Calculated properties

Task: estimate the PBEsol result for the Ti-Ru-Zn compound TiRu2Zn (Fm-3m).
Answer: density 9.60 g/cm³ and states at Fermi level 1.49 per eV per atom

Q: What does r²SCAN give for the scandium nickel arsenide ScNiAs (P-62m)?
A: The formation energy is -1.05 eV per atom.

Task: estimate the r²SCAN result for YRhP (P-62m).
Answer: mismatch between the filled Rh d states and copper's 0.43 eV

Task: estimate the r²SCAN+rVV10 result for the platinum tin fluoride PtSnF8 (C2).
Answer: density 6.42 g/cm³, energy above competing phases 59 meV/atom and cohesive energy 3.68 eV/atom

Task: estimate the r²SCAN+U result for Li2VTeO6 (P1).
Answer: largest atomic moment 0.76 μB, magnetisation 0.00 T and lead of parallel spins over the best other order -2 meV per magnetic atom

Task: estimate the r²SCAN result for ReSi (Pm-3m).
Answer: computed band gap 0.00 eV
In the lab, ReSi (FeSi type, P213) shows a band gap of 0 eV (a metal, no gap).

Q: What does r²SCAN give for the Ca-Pd-Ag compound Ca2Pd2Ag (Immm)?
A: The magnetic moment is 0.00 μB per atom.

Task: estimate the r²SCAN result for the lanthanum platinum boride LaPt4B4 (P42/n).
Answer: density 12.82 g/cm³, cohesive energy 6.27 eV/atom and states at Fermi level 0.26 per eV per atom

Q: What does r²SCAN+rVV10 give for the cesium samarium manganese selenide CsSmMnSe3 (Cmcm) (remark: 4f moments left out)?
A: The largest atomic moment is 4.14 μB, the magnetisation is 0.00 T and the lead of parallel spins over the best other order is -63 meV per magnetic atom.

Task: estimate the rev-vdW-DF2 result for (C2N4Cl2)(Cl2) (P-1).
Answer: formation energy 0.22 eV per atom

Q: What does r²SCAN give for the niobium tungsten oxide NbW7O24 (P1)?
A: The density is 6.56 g/cm³, the energy above competing phases is 42 meV/atom, the cohesive energy is 6.37 eV/atom and the states at Fermi level is 0.23 per eV per atom.

Task: estimate the r²SCAN result for the potassium rhodium oxide KRhO3 (Pm-3m).
Answer: largest atomic moment 1.03 μB, magnetisation 0.45 T and size of the spin polarisation at Fermi level 62 %

Q: What does HSEsol give for Cs2PdBr6 (P-3m1)?
A: The computed least direct gap is 1.92 eV, the density is 4.53 g/cm³ and the energy above competing phases is 46 meV/atom.

Task: estimate the r²SCAN+U result for Ce3U2O10 (C2/m).
Answer: volume 13.6 Å³ per atom

Q: What does r²SCAN+rVV10 give for rock-salt PbSe (Fm-3m)?
A: The density is 8.21 g/cm³, the energy above competing phases is -357 meV/atom and the cohesive energy is 3.57 eV/atom.
In experiments on PbSe (Fm-3m), the density is 8.3 g/cm³ and the cohesive energy is 523 kJ/mol (heats of formation).

Task: estimate the r²SCAN result for Ruddlesden–Popper K2SrTa2O7 (non-spin-polarized).
Answer: volume 14.4 Å³ per atom
Experimentally, K2SrTa2O7 (I4/mmm) has a volume of 14.42 Å³/atom (diffraction).

Q: What does PBEsol give for the potassium titanium arsenide KTi4As5 (P-6m2)?
A: The magnetic moment is 0.00 μB per atom.

Task: estimate the r²SCAN+U result for the titanium tungsten chloride TiWCl6 (C2).
Answer: formation energy -1.47 eV per atom

Q: What does r²SCAN give for GeClF3 (R3m)?
A: The computed band gap is 5.35 eV.

Task: estimate the HSE06 result for RbLiSiF6 (P-31c).
Answer: computed band gap 9.33 eV

Q: What does r²SCAN+U give for Li4MnSn2O7 (C2/c)?
A: The density is 5.11 g/cm³ and the energy above competing phases is 25 meV/atom.

Q: What does PBE give for NaSnO(AsO4) (C2/c)?
A: The volume is 13.3 Å³ per atom.

Q: What does r²SCAN give for the gadolinium palladium silicide GdPd2Si (Pnma)?
A: The density is 9.28 g/cm³, the energy above competing phases is -17 meV/atom, the cohesive energy is 5.18 eV/atom and the states at Fermi level is 0.40 per eV per atom.

Task: estimate the r²SCAN+rVV10 result for the lead magnesium fluoride PbMgF6 (R3).
Answer: formation energy -2.68 eV per atom